AM05 run on W4Nb2TaHf (C2/m) finished: DOS within ~0.2 eV of EF = 0.955 states/eV per atom
MACE-MPA-0 (machine-learned potential) run on In2RuAlO6 (R-3) finished: elastic tensor component C44 = 53.79 GPa, Poisson's ratio (Hill) = 0.321, polycrystalline longitudinal sound velocity = 5.855 km s⁻¹, transverse sound velocity vt of the polycrystalline aggregate = 3.006 km s⁻¹, ΘD (elastic) = 448.3 K
r²SCAN+rVV10 run on VZr3Se8 (R-3m) finished: ΔHf = -1.3 eV/atom
MACE-MPA-0 (machine-learned potential) run on thortveitite-type In2Ge2O7 (C2/m), -3.6% biaxial strain in the (100) plane finished: mean atomic volume = 13 Å^3/atom; vs observed: unstrained In2Ge2O7 (C2/m): volume 12.54 Å³/atom (diffraction)
DFT (PBEsol) run on W8Ta2Zr (C2/m) finished: bulk modulus B0 = 270 GPa
MACE-MPA-0 (machine-learned potential) run on PbCoSc2 (P4/mmm) finished: elastic tensor component C44 = 24.10 GPa, Poisson's ratio (Hill) = 0.317, polycrystalline longitudinal sound velocity = 3.921 km s⁻¹, transverse sound velocity vt of the polycrystalline aggregate = 2.030 km s⁻¹, ΘD (elastic) = 250.1 K
DFT (r2SCAN) run on Cd6ZnS2Se5 (R3m), -3.6% biaxial strain in the (0001) plane, other dimensions held finished: average nearest-neighbour interatomic distance = 2.508 Å, minimum distance from Se to its nearest neighbors = 2.403 Å, longest Se–neighbour distance in the first coordination sphere = 2.594 Å
PET-OMat-S (machine-learned potential) run on CoIrZr2 (P4/mmm) finished: mean atomic volume = 17 Å^3/atom